| Formula | Symmetry | Case | Functional | Remark | Result | experimental value |
|---|---|---|---|---|---|---|
| TlBiO2 | Pm, no. 6 | - | HSE06 with spin-orbit coupling | - | spin splitting at the conduction edge in HSE06 184 meV; linear coefficient of the conduction edge's spin splitting in HSE06 1.66 eV Å; share of Rashba's pattern in the conduction edge's spins in HSE06 40 %; share of the conduction edge's spins on one axis in HSE06 69 %; overall share of the conduction edge's spins on one axis in HSE06 67 %; valley splitting of the valence edge in HSE06 0.000 meV | - |
| ZnGaGeN3 | Cc, no. 9 | (110)-oriented surface | r²SCAN | may be polar | surface energy 1.89 J/m2 | - |
| Ag2MgGeS4 | I-42m, no. 121 | (001)-oriented surface | r²SCAN | - | ionization energy 5.35 eV | - |
| Na2WOF6 | Cm | - | r2SCAN+U+rVV10 | - | bulk modulus 30 GPa | - |
| CoNi2H4 | P4/mmm, no. 123 | - | r²SCAN | - | net magnetic moment 0.00 μB/atom | - |
| ScAg8As | Cmcm, no. 63 | - | r²SCAN | - | net magnetic moment 0.00 μB/atom | - |
| TaMo3O8 | P1, no. 1 | - | r²SCAN | - | formation energy -2.31 eV/atom | - |
| Pd3AuO4 | Cmmm, no. 65 | (201)-oriented surface | r²SCAN | - | work function 5.89 eV | - |
| LiAg3Si2O6 | Pca21, no. 29 | - | r2SCAN+rVV10 | - | computed band gap 1.24 eV | - |
| K3SnBi2 | Cmcm, no. 63 | wavelength: 1064, thickness: 10 | r2SCAN+rVV10, from the optical spectrum | - | plasma energy of the free electrons 5.32 eV | - |
| Rb2AgI | P4/mmm, no. 123 | - | r2SCAN+rVV10 | - | volume 47.5 Å³/atom | - |
| Bi2O2Se | I4/mmm, no. 139 | - | full matrix elements in PBEsol, on HSE06's bands | - | hole mobility from full matrix elements 21 cm²/(V s) | - |
| TaNbCo6 | Fm-3m | (331) surface | r²SCAN | - | surface energy 2.82 J/m2 | - |
| LuB3O6 | Cc, no. 9 | - | r²SCAN | - | static dielectric constant 7.6 | - |
| Be3TeS2 | Cmc21 | - | r2SCAN+rVV10 | - | shear modulus 58 GPa; Young's modulus 142 GPa | - |
| chalcopyrite MgSiN2 | - | - | HSE | - | computed band gap 4.75 eV | MgSiN2 (wurtzite-type superstructure, orthorhombic, Pna21): band gap = 5.6 eV (powder, X-ray absorption and emission spectroscopy) |
| ZnCN2 | R-3m, no. 166 | - | HSE | - | computed least direct gap 4.77 eV | - |
| AgO | Pm-3n | - | r²SCAN | - | shear modulus 9 GPa; Young's modulus 27 GPa | - |
| marcasite FeS2 | Pnnm, no. 58 | - | HSE | - | computed band gap 2.24 eV | - |
| maricite NaFePO4 | - | - | r2SCAN+U | - | lowest optical vibration 85 cm⁻¹ | - |
| ordered Sr0.5Ca0.5In2SbAs | P-3m1, no. 164 | (10-10)-oriented surface | r2SCAN+rVV10 | - | work function 3.69 eV | - |
| ordered Hg0.5Cd0.5As2 | F222, no. 22 | - | r2SCANh | - | computed least direct gap 1.09 eV; density 6.66 g/cm³; energy above competing phases 16 meV/atom | - |
| In2GaN3 | Cmc21, no. 36 | - | r2SCAN+rVV10 | - | density 6.79 g/cm³; energy above competing phases 12 meV/atom; cohesive energy 4.11 eV/atom | - |
| RhGa5 | I4/mcm | - | r²SCAN | - | density 7.49 g/cm³; energy above competing phases 1 meV/atom; cohesive energy 3.59 eV/atom; states at Fermi level 0.37 per eV per atom | - |